Calculated properties

| formula | space group | case | method | remark | result | measured |
|---|---|---|---|---|---|---|
| Nowotny–Juza lithium zinc phosphide | - | -0.5% [001] uniaxial strain | rev-vdW-DF2 | - | computed smallest valence-to-conduction band gap at the same k-point 1.390 eV | - |
| ordered In0.5Al0.5P | P3m1 | - | DFT-PBEsol | - | average volume per atom 22.8 Å³ per atom | - |
| ordered Mg0.5Zn0.5O | P-4m2 | - | SCAN | doubtful: it includes the strain energy of another functional's geometry | heat of formation -2.30 eV per atom | - |
| antifluorite sodium telluride | - | - | DFT-PBEsol | - | average electron effective mass 0.21 m0 | - |
| gold(I) sulfide (Au2S) | Pn-3m | - | DFT-PBEsol | doubtful | lattice parameter along the a axis 5.236 Å; nearest-neighbor distance averaged over all atoms 2.267 Å | a = 5.021 Å (diffraction) |
| Ti2InGe | P63/mmc | - | MACE-MPA-0 (machine-learned potential) | - | lowest zone-center optical phonon frequency (negative if imaginary) 62.54 cm-1 | - |
| MoTiN2 | P-6m2 | - | DFT-PBEsol | without LO-TO splitting | ω_max(Γ) 606 cm-1 | - |
| VTaTiC2 | R3m | - | DFT-r2SCAN | - | (ρλ)_c 21.43 10⁻¹⁶ Ω m² | - |
| GaAl2P2As | I-4m2 | - | DFT-PBE | - | average volume per atom 21.9 Å³ per atom | - |
| ZnO | F-43m | at 4 GPa | PET-MAD-S 1.6+D3(BJ) (machine-learned potential) | - | lattice thermal conductivity (κ_xx + κ_yy + κ_zz)/3 at room temperature 61.64 W m-1 K-1; directionally averaged lattice thermal conductivity at room temperature without isotope scattering 70.94 W m-1 K-1 | ZnO (hexagonal, P63mc) at ambient pressure: thermal conductivity 54 W/(m K) (300 K, mean over crystal axes) |
| ordered Hf0.75Ti0.25N | P-6m2 | - | DFT-PBEsol | - | heat of formation -1.81 eV per atom | - |
| wurtzite AlN | P63mc | - | DFT-PBEsol | - | average volume per atom 10.5 Å³ per atom | volume 10.43 Å³/atom (diffraction) |